First-principles data

(10-10)-oriented wurtzite MgTe surface, 8.0 Å thick; MACE-MPA-0 (machine-learned potential); specific surface energy 0.27 J/m^2
(11-20)-oriented rhombohedral ordered AlP₀.₅As₀.₅ surface (R3m), 9.9 Å thick; PBEsol; average distance from each atom to its closest neighbor 2.372 angstrom; film thickness t from the outermost nuclear positions 8.494 angstrom; shortest interatomic contact 2.323 angstrom
zinc-blende AlP (F-43m), Se substituting for P, 1 in 16; LDA (remark: doubtful); total magnetization of the cell 0.000 μB; largest local magnetic moment (spin contribution) 0.000 μB
tetragonal K₂PtH₄ (I4/mmm); PBEsol; atomic volume 17.8 Å³/atom
Na2PdC2 (P-3m1), (11-20) surface, 8.9 Å film; HSE06@PBE; electron affinity χ 2.99 eV
SnGeS2Se2 (Pm), sheet, 2 layers; rev-vdW-DF2 (remark: doubtful); ionization potential 6.33 eV
orthorhombic FeB₂ (Pnma); WC (remark: doubtful: it includes the strain energy of another functional's geometry); ΔE_f -0.39 eV per atom
monoclinic YScTaNbO₈ (C2); WC (remark: doubtful: it includes the strain energy of another functional's geometry); E_mix (ref. Y₂TaNbO₈ and Sc₂TaNbO₈, both C2) 11.34 meV per atom
(11-20)-oriented trigonal SrMn₂P₂ surface (P-3m1), 7.5 Å thick; r2SCAN (remark: doubtful: it includes the strain energy of another functional's geometry); specific surface energy 0.92 J/m^2
Ta2O5, (010) film, about 13 Å thick; PBEsol; electron affinity χ 4.75 eV
monoclinic ordered Mg₀.₅Zn₀.₅Cl₂ (C2/m), nanosheet, 1 layer thick; PBE+D3(BJ); ionization potential 7.92 eV
(111)-oriented Pd surface, 4.5 Å thick; PBEsol; workfunction 5.37 eV; vs experiment: work function 5.67 eV ((111) face, from a review of measurements)
(11-20)-oriented trigonal In₂AlSb₂As surface (P3m1), 6.6 Å thick; PBEsol; electron affinity χ 4.68 eV
(100)-oriented monoclinic CoNiAl₂ surface (P2₁), 13.7 Å thick; optB88-vdW; workfunction 4.49 eV
TiTa2W3 (P2/m), (100) surface, 5.6 Å film; r2SCAN (remark: doubtful: it includes the strain energy of another functional's geometry); specific surface energy 3.32 J/m^2
fcc Ir (Fm-3m); PET-MAD-S 1.6 (machine-learned potential); atomic volume 14.3 Å³/atom; vs experiment: volume 14.15 Å³/atom (diffraction)
(100)-oriented orthorhombic ZnSiN₂ surface, 5.3 Å thick; PET-OMat-S (machine-learned potential); specific surface energy 1.60 J/m^2
(10-10)-oriented wurtzite InSb surface (P6₃mc), 16.2 Å thick; SevenNet-l3i5 (machine-learned potential); specific surface energy 0.28 J/m^2
Sc2TaNbO8 (Cmmm), (010) surface, 3.5 Å film; r²SCAN+D3(BJ)-ATM; electron affinity χ 4.05 eV
monoclinic CoNiGeSi (P2₁/m); PW91; electronic density of states near the Fermi level (within about 0.2 eV) 0.417 states/eV per atom
monoclinic Li₂Ag₅ (C2/m); PBE; cell length a 9.716 angstrom; b lattice parameter 2.978 angstrom; lattice parameter c 8.245 angstrom; theoretical density 7.713 g/cm³; average distance from each atom to its closest neighbor 2.779 angstrom; β (conventional cell) 93.18 deg
Ta₂C, film, in (10-10) orientation,, ~11 Å thick, outermost Ta replaced by W; PBEsol; calculated energy band gap 0.00 eV
monoclinic Ba₂Pd₇Hg₃O₁₄ (C2/m), Pt_Pd defect (site 4 of 4), 1-in-7 replacement; PBE; cell length a 10.79 angstrom; b lattice parameter 6.493 angstrom; lattice parameter c 10.94 angstrom; mean dopant–neighbour distance over the 4 closest atoms 1.992 angstrom; relative variation of the volume per atom 0.691 %
In2TeSe (R3m), sheet, 1 layer; r²SCAN+D3(BJ) (remark: doubtful); electron affinity χ 3.99 eV